Computed values

Fe4Co4SiGe3 [P-1] | GGA-PBEsol | net magnetic moment μ: 0.8 μB per atom
Pd7Cd [Fm-3m] | PET-MAD-S 1.6 (machine-learned potential) | bulk elastic modulus: 159 GPa
L12 Cu3Pt, +1.5% [110] uniaxial strain | LDA (VWN) | average DOS within approximately ±0.2 eV of the Fermi level: 0.467 states/eV per atom
AlCrLa2O6 [No. 123], cell parameters taken from Ac2CrAlO6 | GGA-PBEsol | bulk elastic modulus: 163 GPa
C26H16 [No. 2], 2 GPa | rVV10 (remark: doubtful: the cell isn't fully relaxed) | V/N: 8 Å³ per atom [observed: C26H16 (P-1) at ambient pressure: volume = 9.28 Å³/atom (123 K, diffraction)]
CuInSi2O6 [R3], -0.5% biaxial strain in the (0001) plane | GW (G0W0 from r2SCAN) | calculated bandgap energy: 2.1 eV
Ge2Si5C [No. 156], 6 GPa | GGA-PBEsol | V/N: 17 Å³ per atom
C10H6N2O4 [No. 2], 1.5 GPa | PET-OMat-S+D3(BJ) (machine-learned potential) | lowest zone-centre optic mode frequency (negative when imaginary): 59.50 cm-1
Mo5W4Al [P4/mmm], on the lattice of Ta5W4Al | rMS-RPBEl | average DOS within approximately ±0.2 eV of the Fermi level: 0.782 states/eV per atom
C10H10AuN2Te8 [No. 2] | HSE06+D3(BJ) | calculated bandgap energy: 0.0 eV
Sc2LiCu2 [I4/mmm] | HSE | ΔE_f: -0.1 eV atom⁻¹
AgTeS2 [Pmn21], at 3 GPa | r2SCAN+D3(BJ)-ATM | average DOS within approximately ±0.2 eV of the Fermi level: 0.220 states/eV per atom